When the barium nickel oxide BaNiO3 in P63mc, #186 (under biaxial strain of +0.75% in the (0001) plane) is calculated with DFT-PBEsol, the lattice parameter a is 5.649 Å, the unit cell dimension c is 4.780 Å, the crystallographic density D_x is 6.134 g/cc, the average nearest-neighbour interatomic distance is 2.063 Å, the minimum first-shell distance around Ni is 1.870 Å and the maximum distance from Ni to its first-shell neighbors is 1.873 Å. Measurements on unstrained BaNiO3 (P63mc) find a = 5.631, c = 4.808 Å (diffraction). When C4H12I4N2 in P-1, #2 (at 1.5 GPa) is calculated with DFT-HSE06, the lattice parameter a is 6.456 Å, the lattice parameter b is 7.349 Å, the unit cell dimension c is 8.002 Å, the crystallographic density D_x is 3.255 g/cc, the average nearest-neighbour interatomic distance is 1.362 Å and the minimum first-shell distance around C is 1.086 Å. Measurements on C4H12I4N2 (P-1) find a = 6.519, b = 7.495, c = 8.131 Å (single crystal, 295 K, single-crystal X-ray diffraction, on the paper's own axes). We ran DFT-r2SCAN on the indium tin selenide In2SnSe in Pmn21, #31 and found that its lattice parameter a is 4.687 Å, its lattice parameter b is 9.065 Å, its unit cell dimension c is 6.252 Å, its crystallographic density D_x is 5.342 g/cc and its average nearest-neighbour interatomic distance is 2.766 Å. We ran DFT-r2SCAN on V3RhPt4 intermetallic in Amm2, #38 and found that its lattice parameter a is 4.385 Å, its lattice parameter b is 5.408 Å, its unit cell dimension c is 9.545 Å, its crystallographic density D_x is 15.20 g/cc, its average nearest-neighbour interatomic distance is 2.670 Å and its minimum first-shell distance around Pt is 2.661 Å. When MnCoPd2Ni2 intermetallic in P2/m, #10 (uniaxially strained by -1.5% along [010]) is calculated with DFT-PBEsol, the lattice parameter a is 4.429 Å, the lattice parameter b is 2.611 Å, the unit cell dimension c is 6.340 Å, the crystallographic density D_x is 10.07 g/cc, the average nearest-neighbour interatomic distance is 2.523 Å and the minimum first-shell distance around Ni is 2.498 Å. We ran DFT-r2SCAN on the hafnium titanium nitride HfTi4N in C2/c, #15 (under biaxial strain of +3.6% in the (010) plane) and found that its lattice parameter a is 13.74 Å, its lattice parameter b is 5.059 Å, its unit cell dimension c is 5.891 Å, its crystallographic density D_x is 6.453 g/cc, its average nearest-neighbour interatomic distance is 2.227 Å and its minimum first-shell distance around Hf is 2.938 Å. We ran DFT-PBEsol on the cobalt nickel boride CoNi7B4 in Amm2, #38 (uniaxially strained by +2% along [001]) and found that its lattice parameter a is 6.912 Å, its lattice parameter b is 4.174 Å, its unit cell dimension c is 7.102 Å, its crystallographic density D_x is 8.316 g/cc, its average nearest-neighbour interatomic distance is 2.086 Å and its minimum first-shell distance around Ni is 2.101 Å. We ran DFT-r2SCAN on TaCo intermetallic in Pnma, #62 and found that its lattice parameter a is 5.614 Å, its lattice parameter b is 3.992 Å, its unit cell dimension c is 5.024 Å, its crystallographic density D_x is 14.15 g/cc and its average nearest-neighbour interatomic distance is 2.512 Å.